At the DFT-PBEsol level, tetragonal KNiF3 (No. 140) (remark: not the ground state) shows a crystallographic density Dx of 4.012 g/cm^3, an average nearest-neighbor distance ⟨dNN⟩ of 2.162 Å, an a-axis length of 5.658 Å, a lattice constant c of 8.004 Å and an average nearest-neighbor distance at the 6-coordinate Ni site of 2.001 Å. When KNiF3 (perovskite, Pm-3m) is measured, the density is 3.99 g/cm³.
According to DFT-PBEsol, rhombohedral ZnScAlO4 (No. 160) has a crystallographic density Dx of 4.213 g/cm^3, an average nearest-neighbor distance ⟨dNN⟩ of 1.971 Å, an a-axis length of 3.250 Å, a lattice constant c of 26.02 Å and an average nearest-neighbor distance at the 4-coordinate Zn site of 1.988 Å.
At the DFT-PBEsol level, bct Sn (No. 139) (starting from the Immm structure) shows a crystallographic density Dx of 7.501 g/cm^3, an average nearest-neighbor distance ⟨dNN⟩ of 3.261 Å, an a-axis length of 3.947 Å, a lattice constant c of 3.374 Å and a shortest distance between tin and a neighbouring atom of 3.261 Å. As measured, Sn (I4/mmm) has a = 3.182, c = 5.831 Å (diffraction). As measured, Sn (β (white, body-centred tetragonal), I41/amd) has a density of 7.29 g/cm³.
At the DFT-PBEsol level, orthorhombic V2ZrTiN4 (No. 25) shows a crystallographic density Dx of 6.427 g/cm^3, an average nearest-neighbor distance ⟨dNN⟩ of 2.066 Å, an a-axis length of 2.996 Å, a b of 4.277 Å, a lattice constant c of 5.988 Å and an average nearest-neighbor distance at the 6-coordinate V site of 2.098 Å.
At the DFT-PBEsol level, tetragonal BaTiO3 (No. 99) shows a crystallographic density Dx of 6.099 g/cm^3, an average nearest-neighbor distance ⟨dNN⟩ of 2.083 Å, an a-axis length of 3.957 Å, a lattice constant c of 4.054 Å and an average nearest-neighbor distance at the 8-coordinate Ba site of 2.789 Å. As measured, it has a density of 5.9 g/cm³ (single crystal, given as specific gravity) and a = 4.01 Å.
At the DFT-PBEsol level, monoclinic FeMnO2 (No. 12) shows a crystallographic density Dx of 5.976 g/cm^3, an average nearest-neighbor distance ⟨dNN⟩ of 2.117 Å, an a-axis length of 5.302 Å, a b of 2.977 Å, a lattice constant c of 5.285 Å and a β (conventional cell) of 107.9 °.
According to DFT-PBE, trigonal Fe5Pd (No. 164) has a crystallographic density Dx of 8.391 g/cm^3, an average nearest-neighbor distance ⟨dNN⟩ of 2.541 Å, an a-axis length of 2.673 Å, a lattice constant c of 12.33 Å and an average nearest-neighbor distance at the 12-coordinate Pd site of 2.675 Å.
At the DFT-PBEsol level, hexagonal HgSn3 (No. 194) shows a crystallographic density Dx of 9.056 g/cm^3, an average nearest-neighbor distance ⟨dNN⟩ of 3.268 Å, an a-axis length of 6.551 Å, a lattice constant c of 5.493 Å and an average nearest-neighbor distance at the 12-coordinate Hg site of 3.303 Å.
According to DFT-PBEsol, tetragonal RhPtTi2 (No. 123) has a crystallographic density Dx of 10.95 g/cm^3, an average nearest-neighbor distance ⟨dNN⟩ of 2.692 Å, an a-axis length of 3.258 Å, a lattice constant c of 5.624 Å and an average nearest-neighbor distance at the 14-coordinate Ti site of 2.875 Å.
According to DFT-PBEsol, orthorhombic ZrMoGeSi3 (No. 38) has a crystallographic density Dx of 6.319 g/cm^3, an average nearest-neighbor distance ⟨dNN⟩ of 2.692 Å, an a-axis length of 4.646 Å, a b of 4.692 Å, a lattice constant c of 8.294 Å and an average nearest-neighbor distance at the 10-coordinate Zr site of 2.730 Å.
At the PBE+D3(BJ) level, 3R-TaS2 (R3m) shows a crystallographic density Dx of 7.246 g/cm^3, an average nearest-neighbor distance ⟨dNN⟩ of 2.466 Å, an a-axis length of 3.300 Å, a lattice constant c of 17.87 Å and an average nearest-neighbor distance at the 6-coordinate Ta site of 2.467 Å. Experimentally, TaS2 (R3m) has a = 3.32, c = 17.9 Å (3R). Experimentally, TaS2 (hexagonal, P63/mmc) has a density of 6.86 g/cm³.
At the PBE+D3(BJ) level, Bi4SeTe5 (Cm) shows a crystallographic density Dx of 8.098 g/cm^3, an average nearest-neighbor distance ⟨dNN⟩ of 2.946 Å, an a-axis length of 15.38 Å, a b of 4.267 Å, a lattice constant c of 9.731 Å and a β (conventional cell) of 94.00 °.
At the DFT (LDA) level, Ru shows a crystallographic density Dx of 12.79 g/cm^3, an average nearest-neighbor distance ⟨dNN⟩ of 2.617 Å, an a-axis length of 2.678 Å, a lattice constant c of 4.224 Å and a shortest distance between ruthenium and a neighbouring atom of 2.617 Å. Measurements on it find a density of 12.44 g/cm³ and a = 2.699, c = 4.273 Å (hcp).
According to DFT-PBEsol, Na3Cd (Fm-3m) has a crystallographic density Dx of 2.651 g/cm^3, an average nearest-neighbor distance ⟨dNN⟩ of 3.329 Å, an a-axis length of 7.688 Å and an average nearest-neighbor distance at the 8-coordinate Cd site of 3.329 Å.
According to DFT-PBE, In2GaAlSb4 (P3m1) has a crystallographic density Dx of 5.078 g/cm^3, an average nearest-neighbor distance ⟨dNN⟩ of 2.758 Å, an a-axis length of 4.531 Å, a lattice constant c of 14.96 Å and an average nearest-neighbor distance at the 4-coordinate Sb site of 2.786 Å.
At the PBE+D3(BJ) level, HfZrBr8 (P2) shows a crystallographic density Dx of 4.668 g/cm^3, an average nearest-neighbor distance ⟨dNN⟩ of 2.546 Å, an a-axis length of 6.528 Å, a b of 7.810 Å, a lattice constant c of 6.685 Å and a β (conventional cell) of 108.4 °.